compound & space group & system & method & remark & result & observed \\
\hline
NbW$_3$S$_4$Se$_4$ & Imm2 & +3% uniaxial strain along [001], other dimensions held & r2SCAN+D3(BJ) & - & calculated band-gap energy 0.00 eV & - \\
Ru$_{21}$B$_6$Sn$_2$ & Fm$\bar{3}$m & on the lattice of Co21B6Sn2 & DFT-r2SCAN & - & electronic density of states near the Fermi level (within about 0.4 eV) 0.708 states/eV per atom & - \\
AgNi$_2$IO$_6$ & R3 & -1% biaxial strain in the (0001) plane & HISS & not the ground state & largest on-site spin moment 1.799 Bohr magnetons; strain-induced change in total energy 2.099 meV/atom; mean in-plane stress σ$_∥$ (positive = tensile) -2.958 GPa & - \\
Sr$_2$NiSeO$_6$ & I4/m & - & r2SCAN+rVV10 & not the ground state; doubtful: it includes the strain energy of another functional's geometry & heat of formation -2.01 eV atom⁻¹ & - \\
Y$_2$WMoGe$_2$C & Cm & -3% uniaxial strain along [001] & DFT-r2SCAN & doubtful: the average over energy may be far from the value at the Fermi level itself, and can even change the other way & electronic density of states near the Fermi level (within about 0.2 eV) 0.258 states/eV per atom & - \\
Al$_2$Se$_3$S$_2$ & Cm & - & DFT-r2SCAN & - & polycrystalline shear wave velocity 2.613 km s⁻¹; Θ$_D$ (elastic) 296.1 K & - \\
zinc-blende WC & - & - & MACE-MPA-0 (machine-learned potential) & - & heat of formation 0.45 eV atom⁻¹ & WC (simple hexagonal metal sublattice, P-6m2): formation enthalpy = -41 kJ/mol (298 K) \\
Ti8C2N3 & C2/m & - & TM & - & electronic density of states near the Fermi level (within about 0.4 eV) 0.515 states/eV per atom & - \\
Sr$_2$Ca$_2$SbBiO & I4mm & - & SevenNet-0+D3(BJ) (machine-learned potential) & - & V/N 27.5 Å3/atom & - \\
C$_4$H$_4$N$_8$O$_2$ & P2$_1$/c & - & MACE-MPA-0+D3(BJ) (machine-learned potential) & - & V/N 11.0 Å3/atom & volume = 10.03 Å³/atom (153 K, diffraction) \\
CF2OS & P21/c & - & r2SCAN+rVV10 & doubtful & hole effective mass (harmonic mean over directions) 3.233 m_e & - \\
TaMo3Ru10Co2 & I4/mmm & at 7.5 GPa & N12 & - & calculated band-gap energy 0.00 eV & - \\
V$_{11}$Mo & Immm & - & SevenNet-l3i5 (machine-learned potential) & without LO-TO splitting & ω$_{max}$(Γ) 242 1/cm & - \\
MoN & P6$_3$/mmc & +3% shear strain between [0001] and [11-20] & DFT-r2SCAN & - & electronic density of states near the Fermi level (within about 0.2 eV) 0.364 states/eV per atom; strain-induced change in total energy 6.508 meV/atom; shearing stress 6.946 GPa & - \\
MgCo$_2$BiO$_6$ & R3 & at 16 GPa & PBEsol+DMFT & - & largest long-lived d-shell local moment in the paramagnetic state 0.125 Bohr magnetons; largest unscreened (instantaneous) d-shell local moment 1.212 Bohr magnetons; m*/m$_{band}$ 1.199 & - \\
Cu$_6$MgGe & Cmmm & P4/mmm order & DFT-r2SCAN & - & V/N 12.6 Å3/atom & - \\
Cd$_4$ZnGaN$_2$ & P$\bar{6}$m2 & - & vdW-DF-cx & - & electronic density of states near the Fermi level (within about 0.2 eV) 0.394 states/eV per atom & - \\
VMo$_8$ & I4/mmm & +1.6% biaxial strain in the (001) plane & DFT-PBEsol & - & electronic density of states near the Fermi level (within about 0.2 eV) 0.575 states/eV per atom; strain-induced change in total energy 11.74 meV/atom; mean in-plane stress σ$_∥$ (positive = tensile) 7.888 GPa & - \\
SbAl$_7$As$_8$ & Pmm2 & - & DFT-r2SCAN & - & volumetric mass density 3.924 g cm⁻³; ⟨d$_{NN}$⟩ 2.471 angstrom; cell length a 4.043 angstrom; unit-cell parameter b 8.189 angstrom; lattice constant c 11.63 angstrom; mean Sb-site bond distance (CN = 4) 2.762 angstrom & - \\
δ-WN & - & +4.5% shear strain between [0001] and [1-100] & DFT-r2SCAN & - & electronic density of states near the Fermi level (within about 0.2 eV) 0.510 states/eV per atom; average v$_F$ 6.941 10⁵ m/s; strain-induced change in total energy 7.403 meV/atom; shearing stress 5.176 GPa & - \\
C$_{10}$H$_{10}$Cl$_6$IN$_2$P & C2/m & - & rVV10 & - & V/N 14.6 Å3/atom & - \\
CrW$_2$CN$_2$ & I4/mmm & - & DFT-PBEsol & - & bulk modulus B$_0$ 359 GPa & - \\
PbCO$_3$ & Pmmn & at 2 GPa & TASK & - & conduction-band effective mass 1.45 m_e & - \\
Pb$_4$CdS$_3$Se$_2$ & I4/mmm & +1.2% uniaxial strain along [001] & DFT-HSE06 & - & cell length a 4.261 angstrom; lattice constant c 29.99 angstrom; volumetric mass density 7.289 g cm⁻³; ⟨d$_{NN}$⟩ 2.753 angstrom; shortest Se–X distance (X in the first shell) 2.690 angstrom; longest Se–neighbour distance in the first coordination sphere 3.403 angstrom & - \\